Calculated properties

| formula | symmetry | system | experimental value | method | remark | result |
|---|---|---|---|---|---|---|
| Y4Bi2Se9 | P-1 | on the lattice of Bi2Sb4Se9 | - | r²SCAN+D3(BJ) | - | hole mass (harmonic mean over directions) 0.992 m_e |
| CoRhCl6 | R-3 | external pressure of 12 GPa | - | MACE-MPA-0 (machine-learned potential) | - | volume 16.7 Å³ per atom |
| RbZnInCl6 | P312 | on the lattice of CsZnInCl6 | - | SevenNet-0 (machine-learned potential) | - | bulk modulus 14 GPa |
| CsHI2 | I4/mcm | -1.5% uniaxial strain along [100] | - | WC | - | theoretical smallest direct gap 3.880 eV |
| beta-Zr | - | - | - | vdW-DF2 | - | density of states within about 0.2 eV of the Fermi level 2.013 states/eV per atom; mean Fermi velocity 3.801 10⁵ m/s |
| C22H32S4 | P-1 | - | - | DD-PBE0 | - | theoretical band gap 3.95 eV |
| SnGe2Si13 | P-42m | - | - | MACE-MPA-0 (machine-learned potential) | - | shear modulus (Hill average) 42.68 GPa; Young's modulus (Hill average) 108.8 GPa; elastic constant C11 119.9 GPa; elastic constant C12 59.00 GPa; elastic constant C13 61.00 GPa; elastic constant C33 120.7 GPa |
| CS2 | P4_2/mnm | external pressure of 2 GPa | - | LDA | - | volume 19.8 Å³ per atom |
| Ge5Se7 | C2/m | uniaxial strain ∥ [100]: +3% | - | LDA | - | density of states within about 0.4 eV of the Fermi level 0.330 states/eV per atom |
| Li2BrI | P4/mmm | - | - | LDA | - | elastic constant C33 55.84 GPa; elastic constant C44 17.74 GPa; Poisson's ratio (Hill average) 0.234; longitudinal speed of sound in a polycrystal 3.572 km/s; transverse speed of sound in a polycrystal 2.105 km/s; elastic Debye temperature 248.3 K |
| CaLaPTe | R3m | - | - | AM05+U | - | hole mass (harmonic mean over directions) 0.363 m_e |
| UNiP2 | P4/nmm | biaxially strained by +1% in the (001) plane | - | PBEsol | - | volume 15.4 Å³ per atom |
| CoNiAg | P3m1 | - | - | PBEsol | - | net magnetic moment 0.77 μB per atom |
| Zn2TiSe4 | I-42m | - | - | HSE06 | - | theoretical band gap 1.87 eV |
| Y2ZnIn | Imm2 | - | - | LDA | doubtful: it includes the strain energy of another functional's geometry | energy relative to the P4/mmm structure 97.48 meV/atom |
| EuRh2 | Fd-3m | - | - | r2SCAN | - | net magnetic moment 2.09 μB per atom |
| Cu3Pt2Ni | P3m1 | - | - | OFR2 | - | density of states within about 0.2 eV of the Fermi level 0.824 states/eV per atom; spin polarisation near the Fermi level -49.37 %; largest spin moment on one atom 0.561 μB |
| Co4Cu3 | I4/mmm | - | - | mBEEF | - | net magnetic moment 0.99 μB per atom |
| InGa4P4Sb | R3m | - | - | PET-OMAD-S (machine-learned potential) | - | bulk modulus 67 GPa |
| Co3Ga | Pm-3m | +2% biaxial strain in the (001) plane | - | SevenNet-l3i5 (machine-learned potential) | - | energy relative to the unstrained cell 2.112 meV/atom; mean in-plane stress, positive in tension 1.347 GPa |
| C8H20Cu2I2N4S4 | P-1 | external pressure of 1 GPa | - | LDA | doubtful: the cell may not be fully relaxed | theoretical band gap 2.03 eV |
| zircon-type HfSiO4 | - | uniaxial strain ∥ [110]: +1.5% | - | HSE06@PBE | - | theoretical smallest direct gap 7.826 eV |
| tetragonal Mo5Si3 | I4/mcm | +1.5% strain along the [110] axis, no transverse cell relaxation | - | PET-OMat-S (machine-learned potential) | - | energy relative to the unstrained cell 4.040 meV/atom; uniaxial stress, positive in tension 5.914 GPa |
| SrGaSiH | P3m1 | biaxially strained by +2.4% in the (10-10) plane | unstrained SrGaSiH (P3m1): volume 19.00 Å³/atom (diffraction) | PET-MAD-S 1.6+D3(BJ) (machine-learned potential) | - | volume 19.0 Å³ per atom |